Computed values

## Ni2AuIn2 (No. 156)
DFT-PBEsol results
B0: 128 GPa

## CuGa3As2Se2 (P-4m2)
rev-vdW-DF2 results
remark: without LO-TO splitting
highest phonon wavenumber at q = 0 (without LO–TO splitting): 267 cm⁻¹

## IrRuNiSi3 (No. 6)
DFT-HSE06 results
DOS within ~0.4 eV of EF: 0.246 states/eV per atom

## FeIr7 (No. 225)
MACE-MPA-0 (machine-learned potential) results
remark: not the ground state
B0: 374 GPa

## Co3AsO8 (No. 166), external pressure of 5 GPa
PBEsol+DMFT results
largest long-lived d-shell local moment in the paramagnetic state: 0.641 μ_B
instantaneous d-shell moment (maximum over sites): 1.424 μ_B
mass enhancement m*/m: 2.180

## Sr2ErPt4Si3 (No. 115)
DFT-PBEsol results
calculated energy gap: 0.00 eV

## Pb2CoTeO6 (No. 148), +3.6% axial strain along [0001] at fixed cross-section
DFT-r2SCAN results
magnetic moment per atom: 0.30 Bohr magnetons per atom

## Co2Ni3Pt5Cu6 (P1), P1 order with 41% unlike pairs
DFT-HSE06 results
DOS within ~0.4 eV of EF: 0.320 states/eV per atom
spin polarisation near the Fermi level: -12.43 %
largest local spin magnetic moment μ_spin: 2.413 μ_B

## W4Se5Te3 (No. 156)
rev-vdW-DF2 results
V/N: 22.4 Å^3/atom

## 1T-PdSe2, [0001], [1-100] shear strain component = +2.4%
PET-OMAD-S (machine-learned potential) results
remark: doubtful: it relaxed to a cell whose proportions differ from the given one's by over 8%
elastic strain energy: 0.568 meV/atom
shear stress τ: 0.425 GPa

## Ba2PbTiO6 (No. 225), (001) plane strained biaxially by +1%
DFT-PBEsol results
lowest ω_opt(Γ) (< 0 if imaginary): -46.87 cm⁻¹
mean high-frequency relative permittivity: 6.168
directionally averaged long-wavelength refractive index: 2.484

## Ru7Co (No. 225), (001) plane strained biaxially by +0.8%
DFT (LDA) results
DOS within ~0.2 eV of EF: 1.041 states/eV per atom
elastic strain energy: 2.810 meV/atom
average of the two in-plane principal stresses (tension taken as positive): 4.514 GPa

## SrNiTeO6 (No. 149)
revTPSS results
remark: doubtful: it includes the strain energy of another functional's geometry
E_f: -1.48 eV per atom

## TaN (No. 186)
r2SCAN+rVV10 results
V/N: 12.9 Å^3/atom
lab value: TaN (P6/mmm): volume = 11.31 Å³/atom (diffraction)

## Ca2Ga2O5 (Ima2)
DFT-HSE06 results
calculated lowest direct band-gap energy E_dir: 3.969 eV
median ħω of optical transitions: 10.91 eV

## Zr2Au4Ag3 (C2/m)
DFT-HSE06 results
calculated energy gap: 0.00 eV